- LiTiPdAl (space group F-43m), on the lattice of LiZrPdAl: vdW-DF-cx calculated minimum vertical band gap 1.004 eV
- O3Sr2Zn (space group Immm): mBJ calculated minimum vertical band gap 2.736 eV
- ordered Mg0.25Hg0.75S0.5Te0.5 (space group Pm), -0.8% equibiaxial strain in (001): HSE calculated minimum vertical band gap 0.385 eV
- AlCdCuS3 (space group Cm): TASK calculated minimum vertical band gap 1.837 eV
- LiNbO3 (space group P4mm): vdW-DF3-opt1 calculated minimum vertical band gap 2.621 eV; vs experimental value: LiNbO3 (R3c): smallest direct gap 3.8 eV (single crystal, optical absorption)
- GeMgO3 (space group P2_1/m), +3.6% biaxial (001) strain at constant perpendicular cell length: HSE06+D3 calculated minimum vertical band gap 5.070 eV, E(ε) − E(0) 25.70 meV per atom, average in-plane stress (σ_xx + σ_yy)/2 (tensile > 0) 9.160 GPa; vs experimental value: unstrained GeMgO3 (Pbca): optical gap 5.68 eV (polycrystal, 295 K, diffuse reflectance)
- S4SnTi (space group P-3m1), +2.25% biaxial (0001) strain at constant perpendicular cell length: SOGGA11-X calculated minimum vertical band gap 3.091 eV
- RbKCa2As2 (space group P4mm): r²SCAN calculated minimum vertical band gap 2.004 eV
- N (space group P-1): r²SCAN+D3(BJ) calculated minimum vertical band gap 7.827 eV; vs experimental value: N2 (Pa-3): optical gap 8.5 eV (film, 6 K, VUV absorption)
- BiNbO4 (space group Pbcn), in the BiVO4 lattice: HSE calculated minimum vertical band gap 3.544 eV; vs experimental value: BiNbO4 (P-1): optical gap 3.36 eV (at an unstated temperature, by diffuse reflectance, on a polycrystal)
- OSb2Yb4 (space group I4/mmm), in the Eu4Sb2O lattice: optB86b-vdW+U (remark: 4f levels left out) calculated minimum vertical band gap 1.029 eV
- InB3N4 (space group Cm), +1% biaxial strain in the (001) plane, other dimensions held: evGW@r²SCAN calculated minimum vertical band gap 1.955 eV
- ScAlN2 (space group I41/amd), at 12 GPa: WC calculated minimum vertical band gap 0.914 eV
- Ba3O4Pt (space group I4/mmm), -1% equibiaxial strain in (001): DD-r²SCANH calculated minimum vertical band gap 3.572 eV
- BiO4Ta (space group C2): r²SCAN+SOC calculated minimum vertical band gap 2.794 eV; vs experimental value: BiO4Ta (P-1): band gap 2.77 eV (powder, UV-visible diffuse reflectance)
- Cu2I4Zn (space group I-42m), uniaxially strained by +1% along [100]: DD-RSH-CAM calculated minimum vertical band gap 4.169 eV; vs experimental value: Cu2I4Zn (I-42m): band gap 3.1 eV (film, optical absorption)
- O5SbV (space group P4/nmm): GW (G0W0 from HSE06) calculated minimum vertical band gap 4.645 eV
- O8Sc3Y (space group Cm), +1.6% equibiaxial strain in (010): r²SCAN+D3(BJ)-ATM calculated minimum vertical band gap 3.925 eV
- ordered Mg0.5Cd0.5PtO3 (space group R3): r²SCANh calculated minimum vertical band gap 2.051 eV
- SrCa2TeO6 (space group R-3): r²SCAN+D4 calculated minimum vertical band gap 4.564 eV
- As4In2MgSn (space group I-42m), +1.5% equibiaxial strain in (001): r²SCAN calculated minimum vertical band gap 0.456 eV
- chalcopyrite AgInS2 (space group I-42d), +1.5% [100]/[001] shear strain: HSE calculated minimum vertical band gap 1.518 eV, E(ε) − E(0) 0.427 meV per atom, shear component of the stress tensor 0.366 GPa; vs experimental value: unstrained AgInS2 (chalcopyrite, I-42d): band gap 1.9 eV
- CaF6Pb (space group Fm-3m), at p = 4 GPa: GGA-PBEsol calculated minimum vertical band gap 4.054 eV
- HfSnO4 (space group P21/c): GGA-PBEsol calculated minimum vertical band gap 2.559 eV
- Hf2S4Se2Zr (space group Cm): DD-r²SCANH+SOC calculated minimum vertical band gap 2.394 eV
- coesite (SiO2) (space group C2/c), +0.5% biaxial strain in the (010) plane: B3LYP calculated minimum vertical band gap 8.181 eV; vs experimental value: unstrained SiO2 (P42/mnm): optical gap 8.75 eV (single crystal, 290 K, optical absorption threshold)
- Al3BNP3 (space group Pmm2): HSE03+SOC calculated minimum vertical band gap 1.017 eV, directionally averaged hole effective mass (harmonic mean) 0.524 mₑ
- ordered Mg0.5Zn0.5SnAs2 (space group Pc): M06-SX calculated minimum vertical band gap 1.165 eV
- ordered In0.25Ga0.75Sb (space group Cm): HISS calculated minimum vertical band gap 0.784 eV, directionally averaged hole effective mass (harmonic mean) 0.105 mₑ; vs experimental value: In0.25Ga0.75Sb (alloy, F-43m): band gap 0.5 eV (polycrystal, 300 K, electrical and optical)
- zinc-blende CdS (space group F-43m), uniaxially strained by +1% along [110]: SOGGA11-X calculated minimum vertical band gap 3.843 eV; vs experimental value: unstrained CdS (zincblende, F-43m): band gap 2.4 eV (300 K, direct)
- Br6Cs2HgSn (space group R-3), +3.6% equibiaxial strain in (0001): LDA (VWN) calculated minimum vertical band gap 1.070 eV
- Ca2LaNbO6 (space group R3): r²SCAN calculated minimum vertical band gap 4.309 eV